formula	space group	system	method	remark	average volume per atom [A^3/atom]	measured
BaRh2Sb	R-3m	-	r2SCAN meta-GGA	-	24.7	-
intermetallic MgCdZn	No. 74	-	MACE-MPA-0 (machine-learned potential)	-	19.7	-
beryllium mercury oxide BeHg2O3	No. 44	-	MACE-MPA-0+D3(BJ) (machine-learned potential)	-	13.1	-
MnIrPtAl	F-43m	-	MS0	-	13.9	-
Ni2PdO4	Cmmm	-	r²SCAN+rVV10	-	10.4	-
Cs2NaLiMn2Te4	No. 21	-	HSE06 hybrid DFT	not the ground state	34.9	-
intermetallic Mo2Pd5Ir	No. 38	-	r²SCAN+SOC	-	14.8	-
cobalt nickel gallium germanide CoNi3Ga4Ge4	No. 121	-	HSE06 hybrid DFT	-	14.3	-
SrCO3	No. 155	-	MS-PBEl	-	15.2	SrCO3 (Pnma): volume 12.95 Å³/atom (diffraction)
intermetallic W2Mo4RuCu	No. 47	-	PET-OMAD-S (machine-learned potential)	-	14.8	-
intermetallic Ti4IrCu3	No. 99	-	HSE06 hybrid DFT	-	14.5	-
LaYSc2Au4In4	No. 12	-	PET-OMAD-S (machine-learned potential)	-	21.8	-
intermetallic WRuIrCo	No. 47	-	GGA-PBEsol	-	13.2	-
delafossite CuAlO2	No. 166	+0.8% [11-20] uniaxial strain	AM05	-	10.0	unstrained CuAlO2 (R-3m): volume 10.04 Å³/atom (diffraction)
RbLiF2	Cmcm	-	BEEF-vdW	-	16.6	RbLiF2 (C2/c): volume 15.92 Å³/atom (diffraction)
palladium antimonide PdSb2	No. 58	-1.2% [010] uniaxial strain	optB86b-vdW	-	23.9	unstrained PdSb2 (Pa-3): volume 22.51 Å³/atom (diffraction)
B2 NiMn	No. 221	-0.8% [110] uniaxial strain	r²SCAN-L	-	12.4	unstrained NiMn (Pm-3m): volume 13.23 Å³/atom (diffraction)
Ca2PbBr6	C2/m	+1.2% biaxial strain in the (001) plane	rVV10	-	34.0	-
intermetallic KLi2Bi	No. 59	-	PET-OMAD-S+D3(BJ) (machine-learned potential)	-	25.6	-
LiAgHgSiSe3Te	No. 1	-	GGA-PBEsol	-	25.5	-
GaB2P2Sb	No. 156	-	PET-MAD-S 1.6 (machine-learned potential)	-	16.5	-
LaInO3	P21/m	-	GGA-PBEsol	-	16.1	LaInO3 (Pnma): volume 13.97 Å³/atom (295 K, diffraction)
cubic VFeSb	-	under 2.5 GPa pressure	DFT-LDA	-	15.0	-
fluorite-type SnO2	No. 225	-	r²SCAN+rVV10	-	10.8	SnO2 (P42/mnm): volume 11.92 Å³/atom (diffraction)
intermetallic Ti10CdIn	No. 12	-1% [100] uniaxial strain	r²SCAN+rVV10	-	17.5	-
Ga5Sb3Se3	No. 25	-	HSE06 hybrid DFT	-	28.4	-
barium lanthanum zinc germanide BaLaZn2Ge2	No. 164	-	HSE06 hybrid DFT	-	25.5	-
ZrTiNi2Ge4	P4mm	at 10 GPa	MACE-MPA-0 (machine-learned potential)	-	14.6	-
intermetallic TiMo4	No. 166	-	r²SCAN-L	-	15.8	-
silver barium strontium antimonide Ag2BaSrSb2	No. 115	-	GGA-PBEsol	-	31.8	-
Sr2Mn2OSe2F2	No. 139	-	r²SCAN+rVV10	-	17.7	-
Sn6SiGe5	No. 8	-	r²SCAN+D3(BJ)	-	28.0	-